{"formula": "Zr3Pt2NiGe3", "sg": "P3m1", "case": "in the Ti3Pt2NiGe3 lattice", "xc": "HSE06", "avg. NN distance r_NN [Å]": 2.483, "mean first-shell distance ⟨R⟩ for the Zr site [Å]": 2.637}
{"formula": "PuGe2", "sg": "P6/mmm", "xc": "LDA", "remark": "not the ground state; without LO-TO splitting", "highest Γ-point phonon frequency [cm-1]": 240}
{"formula": "MgSiO3", "sg": "P21/c", "xc": "HSE06", "atomic volume [Å^3/atom]": 10.5, "experiment": "MgSiO3 (Pbca): volume 10.41 Å³/atom (diffraction)"}
{"formula": "ScGeTaO6", "sg": "P42nm", "xc": "SevenNet-0 (machine-learned potential)", "second-order elastic constant C44 [GPa]": 88.51, "Poisson's ratio ν_H in the Hill approximation": 0.288, "longitudinal acoustic velocity (polycrystalline average) [km s⁻¹]": 7.066, "transverse acoustic velocity v_T in polycrystalline form [km s⁻¹]": 3.853, "Debye temperature from elastic constants [K]": 569.6}
{"formula": "LiSn2Cl5", "sg": "P1", "case": "ε_biax = +1% in the (001) plane", "xc": "r²SCAN-L", "remark": "doubtful", "electron effective mass m* [mₑ]": 0.71}
{"formula": "FeBr3", "sg": "R-3", "case": "at 0.5 GPa", "xc": "HSE06", "computed smallest valence-to-conduction band gap at the same k-point [eV]": 2.447, "largest local magnetic moment (spin contribution) [μ_B]": 4.088, "experiment": "FeBr3 (R-3) at ambient pressure: ordered moment 4.9 μB (single crystal, for Fe, 4.8 K, single-crystal neutron diffraction)"}
{"formula": "C6Br6", "sg": "P21/c", "case": "in the C6Cl6 lattice", "xc": "r²SCAN+D3(BJ)", "avg. NN distance r_NN [Å]": 1.632, "mean first-shell distance ⟨R⟩ for the Br site [Å]": 1.871}
{"formula": "Ti3VS3Se5", "sg": "P3m1", "xc": "r²SCAN+D3(BJ)", "density of states within about 0.4 eV of the Fermi energy [states/eV per atom]": 0.345, "spin polarization ratio near the Fermi energy [%]": 10.20, "largest local magnetic moment (spin contribution) [μ_B]": 1.168}
{"formula": "Ag4Au5Cu", "sg": "P2/m", "xc": "r2SCAN", "enthalpy of formation [eV per atom]": -0.06}
{"formula": "AgSnBi", "sg": "Cm", "xc": "PET-OMat-S (machine-learned potential)", "lowest ω_opt(Γ) (< 0 if imaginary) [cm-1]": 28.49}
{"formula": "MnIr3Al2", "sg": "P-3m1", "xc": "PBEsol", "lowest ω_opt(Γ) (< 0 if imaginary) [cm-1]": 132.5}
{"formula": "MnPd6In", "sg": "Cmmm", "xc": "r2SCAN", "remark": "doubtful: it includes the strain energy of another functional's geometry", "ΔE vs. I4mm order [meV/atom]": 0.424}